First-principles data

At the GGA-PBEsol level, VN (P-6m2) (on the lattice of TaN) shows a mean Fermi velocity of 2.074 10⁵ m/s.

At the GGA-PBE level, MnNiSb2 (P-3m1, #164) (remark: not the ground state; doubtful) shows a mean Fermi velocity of 4.462 10⁵ m/s.

At the GGA-PBEsol level, BaSb2 (C2/m, #12) shows a mean Fermi velocity of 6.295 10⁵ m/s and an energy relative to the P21/m structure of 95.67 meV/atom.

At the GGA-PBE level, MoAlN2 (P4/mmm) (on the lattice of MoVN2) shows a mean Fermi velocity of 5.470 10⁵ m/s.

According to r²SCAN, SiGe (P63/mmc) has a mean Fermi velocity of 12.25 10⁵ m/s.

According to SCAN, PdSb (P63/mmc) (started as wurtzite) (remark: doubtful) has a mean Fermi velocity of 6.720 10⁵ m/s.

At the GGA-PBEsol level, ZrMoN2 (P-6m2, #187) ((10-10) plane strained biaxially by -2%) (remark: doubtful) shows a mean Fermi velocity of 2.870 10⁵ m/s.

According to PBEsol+D3(BJ), AgIn (Pm-3m, #221) (remark: doubtful) has a mean Fermi velocity of 11.76 10⁵ m/s.

At the r²SCAN level, AgCu2Al (P-6m2) shows a mean Fermi velocity of 10.07 10⁵ m/s.

According to GGA-PBEsol, MnPdPtNi (Pmmm) (remark: doubtful) has a mean Fermi velocity of 3.025 10⁵ m/s.

According to r2SCAN+rVV10, PtCu3 (Pm-3m) (remark: doubtful) has a mean Fermi velocity of 6.351 10⁵ m/s.

At the GGA-PBEsol level, Bi (P4/nmm, #129) (pressure: 2 GPa) (remark: doubtful) shows a mean Fermi velocity of 13.68 10⁵ m/s.

According to r²SCAN, L12 ScAl3 (Pm-3m, #221) (lattice parameters set to ScGa3 values) (remark: doubtful) has a mean Fermi velocity of 8.217 10⁵ m/s.

At the GGA-PBE level, Co2FeSi (Fm-3m) shows a mean Fermi velocity of 2.859 10⁵ m/s, a largest spin moment on one atom of 2.767 μB, a Drude plasma energy (mean over directions) of 6.136 eV and a resistivity times mean free path, ρλ (mean over directions) of 8.447 10⁻¹⁶ Ω m². Measurements on it find an ordered moment of 2.6 μB (L2_1 full Heusler, for Fe, 300 K, XMCD at L2).

According to PBE+SOC, HgSb3 (Pm-3m, #221) (lattice parameters set to HgBi3 values) (remark: doubtful) has a mean Fermi velocity of 4.708 10⁵ m/s.

At the GGA-PBE level, rock-salt TiC (Fm-3m, #225) ((111) plane strained biaxially by +2%) (remark: doubtful) shows a mean Fermi velocity of 5.217 10⁵ m/s.

According to rev-vdW-DF2, CuSnO2 (P4mm, #99) has a mean Fermi velocity of 3.448 10⁵ m/s.

At the revPBE level, In (Pm-3m, #221) (remark: doubtful) shows a mean Fermi velocity of 12.54 10⁵ m/s.

At the RPBE level, CdHgTe2 (P-6m2, #187) (pressure: 1 GPa) shows a mean Fermi velocity of 2.984 10⁵ m/s.

According to revPBE+D3(BJ), Al (Im-3m, #229) (remark: doubtful) has a mean Fermi velocity of 16.13 10⁵ m/s.

At the WC level, In2AsSb (Pmm2, #25) (remark: doubtful) shows a mean Fermi velocity of 10.07 10⁵ m/s.

At the revTPSS level, NbAs (P63mc, #186) shows a mean Fermi velocity of 1.845 10⁵ m/s.

According to r²SCAN, Bi2TeSe (R-3m, #166) (remark: doubtful) has a mean Fermi velocity of 10.15 10⁵ m/s.

At the GGA-PBE level, Mg2PdZn (P4/mmm, #123) (-1% axial strain in the [110] direction) (remark: doubtful) shows a mean Fermi velocity of 9.901 10⁵ m/s.